Simulation summary

DFT-PBEsol run on trigonal Zn3Hg3SeTe5 (P3m1) (remark: without LO-TO splitting) finished: top zone-centre optical mode = 188 cm^-1
MACE-MPA-0 (machine-learned potential) run on monoclinic Lu2Si2Se7 (C2/m) (remark: without LO-TO splitting) finished: top zone-centre optical mode = 353 cm^-1
DFT-PBEsol run on HfNiBi (F-43m), +1.5% biaxial strain in the (110) plane (remark: without LO-TO splitting) finished: top zone-centre optical mode = 190 cm^-1
DFT-PBEsol run on orthorhombic TaMoSi (tantalum molybdenum silicide) (Fmmm) (remark: without LO-TO splitting) finished: top zone-centre optical mode = 457 cm^-1
DFT (LDA) run on tetragonal AgHg2AlO4 (silver mercury aluminum oxide) (I-42m) (remark: without LO-TO splitting) finished: top zone-centre optical mode = 717 cm^-1
DFT-PBEsol run on orthorhombic strontium orthostannate (Cmce), -3% (100) biaxial strain, out-of-plane dimension fixed (remark: without LO-TO splitting) finished: top zone-centre optical mode = 798 cm^-1
HSE06+D3 run on HfZrS4 (P2/m), -3% uniaxial strain along [010] (remark: without LO-TO splitting) finished: top zone-centre optical mode = 364 cm^-1
DFT-r2SCAN run on monoclinic Cd2Sn3O8 (cadmium tin oxide) (C2/m) (remark: without LO-TO splitting) finished: top zone-centre optical mode = 654 cm^-1
DFT-PBEsol run on tetragonal ordered Mg0.5Hg0.5S (P-4m2), -3% strain applied along the [100] axis (remark: without LO-TO splitting) finished: top zone-centre optical mode = 348 cm^-1
vdW-DF3-opt2 run on HfTi2Hg3 (P4/mmm) (remark: without LO-TO splitting) finished: top zone-centre optical mode = 194 cm^-1
DFT-PBEsol run on tetragonal Y-Zn-Sn compound YZnSn2 (P4/nmm), (001) in-plane biaxial strain of -0.5% (remark: without LO-TO splitting) finished: top zone-centre optical mode = 189 cm^-1
DFT-PBEsol run on tetragonal Rh-Pt-Al compound RhPtAl2 (P4/mmm) (remark: without LO-TO splitting) finished: top zone-centre optical mode = 328 cm^-1
r²SCAN+D3(BJ) run on CH3Cl (Cmc21) (remark: without LO-TO splitting) finished: top zone-centre optical mode = 3187 cm^-1
DFT-HSE06 run on tetragonal La-Ti-Pd-Ir compound LaTi2PdIr (I4mm) (remark: without LO-TO splitting) finished: top zone-centre optical mode = 276 cm^-1
DFT-PBEsol run on orthorhombic KAuSe (potassium gold selenide) (Cmcm) (remark: without LO-TO splitting) finished: top zone-centre optical mode = 236 cm^-1
DFT-r2SCAN run on monoclinic ordered Ga0.5Al0.5P0.25As0.75 (Cm) (remark: without LO-TO splitting) finished: top zone-centre optical mode = 409 cm^-1
PET-OMat-S+D3(BJ) (machine-learned potential) run on YScIn2N4 (P2/m) (remark: without LO-TO splitting) finished: top zone-centre optical mode = 592 cm^-1
DFT-HSE06 run on hexagonal Cd2HgS3 (cadmium mercury sulfide) (P6_3mc) (remark: without LO-TO splitting) finished: top zone-centre optical mode = 294 cm^-1
SOGGA11 run on tetragonal ordered InP0.2As0.8 (I-4m2), (001) in-plane biaxial strain of +2.4% (remark: without LO-TO splitting) finished: top zone-centre optical mode = 288 cm^-1
DFT-PBEsol run on K3Cu3As2 (R-3m) (remark: without LO-TO splitting) finished: top zone-centre optical mode = 294 cm^-1
DFT-HSE06 run on Pb3CdSSe3 (Cm) (remark: without LO-TO splitting) finished: top zone-centre optical mode = 197 cm^-1
MACE-MPA-0 (machine-learned potential) run on tetragonal ordered Sr2Zn0.5Mg0.5 (P4/mmm) (remark: without LO-TO splitting) finished: top zone-centre optical mode = 155 cm^-1
MACE-MPA-0 (machine-learned potential) run on monoclinic Ca2MgN2 (calcium magnesium nitride) (C2/m), (001) in-plane biaxial strain of +1% (remark: without LO-TO splitting) finished: top zone-centre optical mode = 520 cm^-1
HSEsol run on alpha-nickel(II) sulfide (P6_3/mmc) (remark: without LO-TO splitting) finished: top zone-centre optical mode = 295 cm^-1 [expt.: NiS (R3m): highest zone-centre phonon 370 cm⁻¹ (Raman)]
DFT-r2SCAN run on trigonal Ce2N2Se (P-3m1) (remark: without LO-TO splitting) finished: top zone-centre optical mode = 468 cm^-1
DFT-PBEsol run on GaB3Sb2As2 (Cm), +2% uniaxial strain along [010], other dimensions held (remark: without LO-TO splitting) finished: top zone-centre optical mode = 619 cm^-1
DFT-HSE06 run on trigonal CsIrS2 (cesium iridium sulfide) (P-3m1) (remark: without LO-TO splitting) finished: top zone-centre optical mode = 345 cm^-1
DFT-PBEsol run on rhombohedral ordered CdSe0.6Te0.4 (R3m), uniaxially strained by +1.5% along [0001], zero transverse strain (remark: without LO-TO splitting) finished: top zone-centre optical mode = 185 cm^-1
PET-OMat-S (machine-learned potential) run on tetragonal AlAgSiSe4 (I-4) (remark: without LO-TO splitting) finished: top zone-centre optical mode = 396 cm^-1
DFT-PBEsol run on cubic Sn3C5 (tin carbide) (P-43m) (remark: without LO-TO splitting) finished: top zone-centre optical mode = 677 cm^-1
PET-MAD-S 1.6 (machine-learned potential) run on tetragonal Mo-Ru-Ir-Al compound Mo2RuIr5Al4 (I4/mmm), -0.8% strain applied along the [100] axis (remark: without LO-TO splitting) finished: top zone-centre optical mode = 397 cm^-1
MACE-MPA-0 (machine-learned potential) run on tetragonal Cu-Au-Ag-In compound CuAuAgIn (I-4m2), lattice parameters set to PdAuAgIn values (remark: without LO-TO splitting) finished: top zone-centre optical mode = 134 cm^-1